* CdCl2-type CoCl2 (space group R-3m, No. 166): r2SCAN+D3, with HSE06's ε∞ (remark: D3 may have made this false) static dielectric constant 5.4
* bromellite (BeO): PBE static dielectric constant 7.3; vs experiment: static permittivity 6.5 (ceramic, at 1 MHz)
* rock-salt CdO: HSE06 static dielectric constant 18.6; vs experiment: static permittivity 18.1
* α-SnS: BLYP static dielectric constant 12.8; vs experiment: static permittivity 32 (orthorhombic, distorted NaCl)
* Ca2AlTaO6 (space group P21/c, No. 14): r2SCAN0 static dielectric constant 20.1; vs experiment: Ca(Al0.5Ta0.5)O3 (alloy, perovskite, P21/c): static permittivity 20 (ceramic, microwave frequency)
* chalcopyrite CdSiAs2 (space group I-42d, No. 122): r2SCAN+rVV10 static dielectric constant 13.6
* TlCl (space group Pm-3m, No. 221): r2SCAN+rVV10 static dielectric constant 39.2; vs experiment: static permittivity 31.1 (298 K)
* B4 ZnO: r2SCAN+D3 static dielectric constant 8.9; vs experiment: static permittivity 8.8 (298 K)